Calculated properties

Stillinger-Weber (force field) predicts that ordered ZnSe0.5Te0.5 (space group No. 156) ((11-20) plane strained biaxially by +0.75%) has a volume of 25.9 Å3/atom. GGA-PBE predicts that intermetallic Mg2MnCo (space group No. 185) has a volume of 16.1 Å3/atom. HSE predicts that Zr2HfS3Se3 (space group No. 156) (uniaxial [11-20] strain of -3%) has a calculated direct gap Eg,dir of 1.721 eV. GGA-PBEsol gives the zinc hafnium lead oxide Zn2HfPbO6 (space group No. 146) a formation energy of -1.87 eV atom⁻¹. DFT-LDA gives rhenium sulfide selenide (space group No. 164) a density of states within about 0.4 eV of the Fermi energy of 0.896 states/eV per atom. r²SCAN predicts that the lanthanum bismuth scandium oxide LaBiSc2O6 (space group No. 164) (cell parameters taken from LaYSc2O6) has a conduction-band effective mass of 0.53 m0. PBE+D3(BJ) gives zirconium monochloride (space group No. 216) (remark: doubtful) a Fermi-surface average of vF of 3.435 10⁵ m/s. GGA-PBEsol predicts that zirconium nitride (space group No. 194) ((0001) plane strained biaxially by +0.8%) (remark: doubtful) has a Fermi-surface average of vF of 4.706 10⁵ m/s. RPBE predicts that ordered Cs0.2K0.8 (space group No. 12) (remark: doubtful) has a DOS(EF) of 0.760 states/eV per atom. WC gives a 2D form of BiSbSeTe2 (both in-plane lattice constants changed by +1.5%) (remark: without LO-TO splitting) a highest Γ-point phonon frequency of 176 cm⁻¹. DFT-LDA predicts that ordered Mg0.2Zn0.8S0.8Se0.2 (space group No. 160) (uniaxial [1-100] strain of -0.75%) has an average strain perpendicular to the loading direction of 0.234 %. GGA-PBE predicts that FePtAs (space group P-62m) (-3.6% biaxial strain in the (0001) plane) has a lattice constant a of 7.116 angstrom, a lattice constant c of 3.077 angstrom, a crystallographic density Dx of 12.03 g/cc, a mean nearest-neighbour distance of 2.461 angstrom, a minimum distance from Fe to its nearest neighbors of 2.484 angstrom and a longest center-to-vertex distance in the Fe coordination polyhedron of 3.077 angstrom. revPBE predicts that ordered CdS0.5Se0.5 (space group No. 38) (remark: doubtful: so small a gap may close between the k-points) has a calculated bandgap of 0.02 eV. GGA-PBE gives MnCoC2O6 (space group R-3) (-0.75% biaxial strain in the (0001) plane) a net magnetic moment μ of 0.20 μB per atom. WC gives Li4Sr (space group P63/mmc) (+1.2% uniaxial strain along [0001]) a density of states within about 0.4 eV of the Fermi energy of 0.618 states/eV per atom. DFT-LDA gives a sheet of IrAsI a lattice constant a of 3.745 angstrom, a mean nearest-neighbour distance of 2.529 angstrom, a distance between the outermost atomic planes of 2.799 angstrom, a minimum distance from As to its nearest neighbors of 2.397 angstrom and a longest center-to-vertex distance in the As coordination polyhedron of 2.397 angstrom. PET-OMat-S+D3(BJ) (machine-learned potential) predicts that Ga7As3PSb3 (space group P1) has a volume of 24.8 Å3/atom. GGA-PBE predicts that hexagonal diamond Si (space group P63/mmc) (remark: without LO-TO splitting) has a highest Γ-point phonon frequency of 498 cm⁻¹. Measurements on it find a highest zone-centre phonon of 516 cm⁻¹ (4-layer polytype, powder, Raman at room temperature). LAK gives ordered Mg0.75Hg0.25S0.25Te0.75 (space group No. 25) (uniaxial [100] strain of +1%) a hole effective mass (harmonic mean over directions) of 0.527 m0. GGA-PBEsol gives CaCuO2 (space group P4/mmm) (-4.5% biaxial strain in the (100) plane, other dimensions held) a mean nearest-neighbour distance of 1.983 angstrom, a minimum distance from Ca to its nearest neighbors of 2.367 angstrom and a longest center-to-vertex distance in the Ca coordination polyhedron of 2.434 angstrom. GGA-PBEsol gives ordered Si0.5Ge0.5O2 (space group No. 119) a volume of 9.7 Å3/atom. GGA-PBEsol predicts that Ti4Nb4Si5Ge3 (space group Pm) has a lattice constant a of 8.804 angstrom, a b of 3.550 angstrom, a lattice constant c of 8.839 angstrom, a crystallographic density Dx of 6.233 g/cc, a mean nearest-neighbour distance of 2.572 angstrom and an angle between the a and c axes of the conventional cell of 117.3 deg. optB88-vdW predicts that ordered Cd0.5Zn0.5Te (space group No. 8) has a conduction-band effective mass of 0.07 m0. vdW-DF-C09 gives Fe2Ca2OS2F2 (space group No. 139) a density of states within about 0.2 eV of the Fermi energy of 0.526 states/eV per atom, a spin polarisation near the Fermi level of -38.74 % and a largest on-site spin moment of 2.841 Bohr magnetons.